Within PET-OMat-S (machine-learned potential), CuGaO2 (space group Cmc21) is found to have a mean atomic volume of 12 A^3/atom. When CuGaO2 (R-3m) is measured, the volume is 11.32 Å³/atom (diffraction). CdMg2Cu3Sb4 (space group P-42m) (external pressure of 8 GPa) was studied in DFT (PBEsol), where its a-axis lattice constant equals 5.753 Å, its c-axis length equals 6.526 Å, its calculated density equals 6.448 g/cc, its mean nearest-neighbour (NN) spacing equals 2.583 Å, its smallest first-neighbour distance of antimony equals 2.491 Å and its largest Sb–ligand distance in the first coordination shell equals 2.798 Å. Au2Be (space group I4/mmm) was studied in DFT (PBE), where its a-axis lattice constant equals 2.906 Å, its c-axis length equals 10.39 Å, its calculated density equals 15.25 g/cc and its mean nearest-neighbour (NN) spacing equals 2.525 Å. Within DFT (PBE), InScN2 (space group R-3m) is found to have a θ_D^el of 570.0 K. SnGeSeTe (space group R3m) (biaxially strained by +1% in the (11-20) plane, cell otherwise fixed) was studied in DFT (LDA) (remark: doubtful), where its reciprocal of the direction-averaged inverse hole effective mass equals 0.170 m_0. L12 Rh3Ta was studied in DFT (r2SCAN), where its enthalpy of formation equals -0.6 eV/atom. Ba2HfZrO6 (space group Fm-3m) (+1% biaxial strain in the (001) plane, other dimensions held) was studied in DFT (PBEsol) (remark: doubtful), where its reciprocal of the direction-averaged inverse hole effective mass equals 1.173 m_0. SnIn3Au2 (space group R3m) was studied in PET-OMAD-S (machine-learned potential), where its min. optical phonon freq. at Γ (imag. as negative) equals 27.09 cm⁻¹. ZrTiO4 (space group P-4m2) was studied in DFT (PBE), where its enthalpy of formation equals -3.1 eV/atom. As measured, ZrTiO4 (Pbcn) has a formation enthalpy of -2024.1 kJ/mol (298 K). Within PET-OMAD-S (machine-learned potential), Co2SSb2O (space group Pm) (+1.5% biaxial strain in the (010) plane) is found to have a mean atomic volume of 15 A^3/atom. Within DFT (PBEsol), CuSn (space group P4/nmm) is found to have a calculated bandgap of 0.0 eV. An atomically thin sheet of GaInS2 (using the InGaSe2 cell parameters) was studied in DFT (PBEsol), where its min. optical phonon freq. at Γ (imag. as negative) equals 53.44 cm⁻¹.